- MgRh$_5$ (space group P$\bar{6}$2m, hexagonal), -1% (0001) biaxial strain: r2SCAN meta-GGA (remark: without LO-TO splitting) top optical phonon 328 cm⁻¹
- Ag$_4$BrCl$_3$ (space group Amm2, orthorhombic): DFT (PBEsol) (remark: without LO-TO splitting) top optical phonon 213 cm⁻¹
- BeCd$_2$O$_3$ (space group Imm2, orthorhombic), -0.8% (001) biaxial strain: r2SCAN meta-GGA (remark: without LO-TO splitting) top optical phonon 765 cm⁻¹
- Cu$_4$MgSc (space group F$\bar{4}$3m, cubic), -1% uniaxial deformation along [111]: DFT (PBEsol) (remark: without LO-TO splitting) top optical phonon 314 cm⁻¹
- InNaS$_2$ (space group P3m1, trigonal): DFT (PBEsol) (remark: doubtful; without LO-TO splitting) top optical phonon 300 cm⁻¹ [experiment: InNaS2 (rhombohedral layered, R-3m): highest zone-centre phonon 293 cm⁻¹ (film, 300 K, Raman)]
- Ir$_4$SSb$_4$Se$_3$ (space group R3, rhombohedral): r2SCAN meta-GGA (remark: without LO-TO splitting) top optical phonon 328 cm⁻¹
- GeSiCSn (space group P3m1): HSE06 hybrid DFT (remark: without LO-TO splitting) top optical phonon 715 cm⁻¹
- BiGaS3 (space group P21/m): MACE-MPA-0 (machine-learned potential) (remark: without LO-TO splitting) top optical phonon 383 cm⁻¹
- Cl$_6$LiRbTe (space group P312, trigonal): HISS (remark: without LO-TO splitting) top optical phonon 305 cm⁻¹
- Mn$_8$N (space group Fm$\bar{3}$m, cubic): DFT (PBEsol) (remark: doubtful; without LO-TO splitting) top optical phonon 649 cm⁻¹
- PdSbSr (space group P$\bar{6}$m2, hexagonal), +2% uniaxial deformation along [1$\bar{1}$00]: HSE06 hybrid DFT (remark: without LO-TO splitting) top optical phonon 195 cm⁻¹
- MgMn3STe3 (space group Amm2): PET-OMat-S (machine-learned potential) (remark: not the ground state; without LO-TO splitting) top optical phonon 266 cm⁻¹
- AgRh$_2$Ru (space group P4/mmm, tetragonal): DFT (PBEsol) (remark: without LO-TO splitting) top optical phonon 254 cm⁻¹
- cubic indium nitride, +1.6% (001) biaxial strain: PET-OMat-S+D3(BJ) (machine-learned potential) (remark: without LO-TO splitting) top optical phonon 445 cm⁻¹ [experiment: InN (F-43m): highest zone-centre phonon 457 cm⁻¹ (film, Raman scattering)]
- Pd$_3$Si$_2$ (space group R$\bar{3}$m, rhombohedral): DFT (PBEsol) (remark: without LO-TO splitting) top optical phonon 390 cm⁻¹
- Mg$_2$SeTe (space group I$\bar{4}$2d, tetragonal): PET-OMAD-S (machine-learned potential) (remark: without LO-TO splitting) top optical phonon 292 cm⁻¹
- arsenic triselenide (space group C2/m, monoclinic), -0.5% uniaxial deformation along [010]: HSE06+D3(BJ) (remark: without LO-TO splitting) top optical phonon 264 cm⁻¹
- N$_2$OS$_3$ (space group Cc, monoclinic), at 8 gigapascals: r2SCAN+D3(BJ) (remark: without LO-TO splitting) top optical phonon 1081 cm⁻¹
- MoRu$_2$W (space group P4/mmm, tetragonal): SOGGA (remark: without LO-TO splitting) top optical phonon 226 cm⁻¹
- I$_3$PZn$_3$ (space group Pm, monoclinic): PET-MAD-S 1.6+D3(BJ) (machine-learned potential) (remark: without LO-TO splitting) top optical phonon 384 cm⁻¹
- AlNSc$_2$Zr (space group P4/mmm, tetragonal): DFT (PBEsol) (remark: without LO-TO splitting) top optical phonon 564 cm⁻¹
- AsBeHMg (space group P3m1, trigonal), lattice parameters set to MgBePH values: MACE-MPA-0 (machine-learned potential) (remark: without LO-TO splitting) top optical phonon 1531 cm⁻¹
- AsIn$_4$P$_3$ (space group P3m1, trigonal), +2.4% uniaxial deformation along [0001]: PET-MAD-S 1.6 (machine-learned potential) (remark: without LO-TO splitting) top optical phonon 322 cm⁻¹
- CdLi$_2$SSe$_2$SiTe (space group Cm, monoclinic): DFT (PBEsol) (remark: without LO-TO splitting) top optical phonon 488 cm⁻¹
- AgGa4AlTe8 (space group P-42m): SevenNet-l3i5+D3(BJ) (machine-learned potential) (remark: without LO-TO splitting) top optical phonon 303 cm⁻¹
- FRb$_3$Te (space group Pm$\bar{3}$m, cubic), +3% (001) biaxial strain, out-of-plane dimension fixed: PET-OMAD-S (machine-learned potential) (remark: without LO-TO splitting) top optical phonon 176 cm⁻¹
- Cd$_4$O$_5$Sr (space group I4/m, tetragonal): DFT (PBEsol) (remark: without LO-TO splitting) top optical phonon 425 cm⁻¹
- B2 CoGa (space group Pm$\bar{3}$m, cubic), strained +6.75% in shear between [001] and [110]: DFT (PBEsol) (remark: without LO-TO splitting) top optical phonon 290 cm⁻¹
- PbSi3C3Sn (space group Pm), +2% biaxial strain in the (001) plane: r2SCAN meta-GGA (remark: without LO-TO splitting) top optical phonon 844 cm⁻¹
- Ge$_2$Ni$_3$Ru$_3$Si (space group P$\bar{6}$2m, hexagonal): MACE-MPA-0 (machine-learned potential) (remark: without LO-TO splitting) top optical phonon 376 cm⁻¹
- TiIrZnCu (space group F-43m): DFT (PBEsol) (remark: without LO-TO splitting) top optical phonon 266 cm⁻¹
- S$_3$Sc$_2$Y (space group P$\bar{3}$m1, trigonal): DFT (PBEsol) (remark: without LO-TO splitting) top optical phonon 320 cm⁻¹